Simulation summary

Calculations on Hf2Ru5N7 in C2/m, No. 12 with DFT (PBE) (remark: doubtful) yield an E_form of 0.0 eV atom⁻¹.
Calculations on HfTiO4 in Pmmm (-2.4% uniaxial strain along [100]) with DFT (r2SCAN) (remark: doubtful) yield a CBM effective mass of 0.89 m0.
Calculations on Ga2HfZrP4F2 in Imm2, No. 44 (at 4 GPa) with PBE0 yield a calculated electronic band gap of 1.0 eV.
With MACE-MPA-0 (machine-learned potential), we obtain for Ga2Al2SbAs3 in Cm, No. 8 (+1.5% biaxial strain in the (010) plane) a total energy per atom referenced to zero strain of 4.201 meV per atom and a mean biaxial stress (tension positive) of 1.774 GPa.
With DFT (PBEsol), we obtain for wurtzite aluminum antimonide in P6_3mc, No. 186 (remark: doubtful) an ε∞ (isotropic average) of 11.70. When AlSb (F-43m) is measured, the electronic permittivity is 10.24.
With AM05, we obtain for yttrium orthoaluminate in R-3, No. 148 (at 8 GPa) a volume per atom of 11 Å3/atom. As measured, YAlO3 (P63/mmc) at ambient pressure has a volume of 12.34 Å³/atom (diffraction).
With DFT (r2SCAN), we obtain for TaNb5N6 in Imm2, No. 44 (-2% uniaxial strain along [001]) a longest Ta–X distance (X = first-shell neighbor) of 2.223 Å and a mean ε_trans of 0.448 %.
Calculations on In4PAs3 in Pmm2 with MACE-MPA-0+D3(BJ) (machine-learned potential) yield an E_form of -0.2 eV atom⁻¹.
Calculations on Sn3Ge3Si2 in P3m1, No. 156 with DFT (PBE) yield a B0 of 50 GPa.
Calculations on HfTiV2O8 in C222, No. 21 with CHGNet 0.3.0 (machine-learned potential) yield a volume per atom of 12 Å3/atom.
Calculations on Rb2Mg2SbBi in P4mm (+2% uniaxial strain along [001], other dimensions held) with DFT (PBE) (remark: without LO-TO splitting) yield a highest optical phonon frequency at Γ of 242 cm⁻¹.
Calculations on Co2PtNi9 in P4/mmm, No. 123 with DFT (PBEsol) yield a volume per atom of 11 Å3/atom.
Calculations on SrCoF5 in C2/c, No. 15 with PBE+U yield a lattice parameter a of 9.390 Å, a length of lattice vector b of 6.753 Å, a c of 7.925 Å and an angle between the a and c axes of the conventional cell of 114.9 degrees.
With SCAN, we obtain for MgLiSn in F-43m a density of states N(E) averaged over approximately EF ± 0.2 eV of 0.406 states/eV per atom and an average Fermi velocity of 8.871 10⁵ m/s.
With DFT (PBEsol), we obtain for LuNi5 in P6/mmm a volume per atom of 13 Å3/atom. In experiments on it, the volume is 13.39 Å³/atom (diffraction).
Calculations on InAlO3 in R-3, No. 148 with MACE-MPA-0 (machine-learned potential) yield a B0 of 186 GPa.